First-principles data

At the GGA-PBEsol level, In2GaP3 [Imm2] shows an average volume per atom of 23.5 Å³/atom.

According to PET-MAD-S 1.6 (machine-learned potential), ordered Si₀.₅Ge₀.₅ [No. 40] has an average volume per atom of 21.4 Å³/atom.

At the MEAM (force field) level, dhcp Pd ((0001) plane strained biaxially by +1%) shows an average volume per atom of 14.9 Å³/atom. When unstrained Pd (Fm-3m) is measured, the volume is 14.71 Å³/atom (diffraction).

At the LAK level, 4H-SiC [No. 186] (uniaxial strain ∥ [11-20]: -1%) shows an average volume per atom of 10.3 Å³/atom. Measurements on unstrained SiC (R3m) find a volume of 10.35 Å³/atom (diffraction).

According to PET-OMat-S (machine-learned potential), ordered Cd₀.₅Zn₀.₅S₀.₅Se₀.₅ [No. 160] has an average volume per atom of 24.8 Å³/atom.

At the PET-OMAD-S (machine-learned potential) level, ordered Pt₂Ge₀.₅Si₀.₅ [No. 187] (pressure: 6 GPa) shows an average volume per atom of 14.4 Å³/atom.

According to vdW-DF-C09, KLi₂AuO₂ [No. 40] has an average volume per atom of 14.8 Å³/atom.

At the PET-MAD-S 1.6 (machine-learned potential) level, GaAl₂PAs₂ [No. 156] ((0001) plane strained biaxially by -1.2%) shows an average volume per atom of 21.6 Å³/atom.

According to MACE-MPA-0 (machine-learned potential), Sc2Al3B3N8 [Pm] (at 2 GPa) has an average volume per atom of 9.4 Å³/atom.

According to GGA-PBE, Sn2ZrTiO6 [Amm2] has an average volume per atom of 14.6 Å³/atom.

According to PET-OMAD-S (machine-learned potential), LaB2C2 [P4/mbm] (+0.5% uniaxial strain along [110]) has an average volume per atom of 11.5 Å³/atom. In the lab, unstrained LaB2C2 (P4/mbm) shows a volume of 11.55 Å³/atom (diffraction).

At the GGA-PBE level, TaC [F-43m] shows an average volume per atom of 14.1 Å³/atom. When TaC (Fm-3m) is measured, the volume is 11.04 Å³/atom (diffraction).

At the GFN1-xTB (tight binding) level, zinc-blende CuCl [No. 216] ((110) plane strained biaxially by +0.75%) shows an average volume per atom of 21.0 Å³/atom. Experimentally, unstrained CuCl (F-43m) has a volume of 19.90 Å³/atom (diffraction).

According to DFT-LDA, ordered Ba₀.₅Ca₀.₅FCl [No. 99] (uniaxial strain ∥ [001]: -1.6%) has an average volume per atom of 18.6 Å³/atom.

According to MACE-MPA-0+D3(BJ) (machine-learned potential), wurtzite InSb [No. 186] ((0001) plane strained biaxially by +1.6%) has an average volume per atom of 35.5 Å³/atom. Measurements on unstrained InSb (F-43m) find a volume of 33.85 Å³/atom (diffraction).

At the DFT-LDA level, ordered LiCa₂Zn₀.₅Cd₀.₅ [No. 166] ((0001) plane strained biaxially by +3%) shows an average volume per atom of 26.1 Å³/atom.

At the rev-vdW-DF2 level, ordered W₀.₂₅Mo₀.₇₅S₁.₅Te₀.₅ [No. 44] ((010) plane strained biaxially by -3%) shows an average volume per atom of 19.2 Å³/atom.

At the GGA-PBE level, TaNbV2O10 [Pm] (+2% uniaxial strain along [010]) shows an average volume per atom of 13.5 Å³/atom.

At the r²SCAN level, γ-Ge₃N₄ [No. 227] shows an average volume per atom of 10.0 Å³/atom.

According to SevenNet-l3i5 (machine-learned potential), BiHF2 [P4/mmm] has an average volume per atom of 21.6 Å³/atom.

At the GGA-PBE level, SrFeCO₂ [No. 123] (↑↓↑↓ spin stacking of (110) planes) shows an average volume per atom of 11.9 Å³/atom.

At the PET-OMat-S (machine-learned potential) level, ZrSi₂N₄ [No. 6] (uniaxial strain ∥ [010]: -1.2%) shows an average volume per atom of 12.3 Å³/atom.

According to GGA-PBE, AlWMo [No. 44] (pressure: 16 GPa) has an average volume per atom of 14.7 Å³/atom.

At the PET-OMat-S (machine-learned potential) level, rock-salt HgS [No. 225] (pressure: 6 GPa) shows an average volume per atom of 20.1 Å³/atom. Experimentally, HgS (F-43m) at ambient pressure has a volume of 25.05 Å³/atom (diffraction).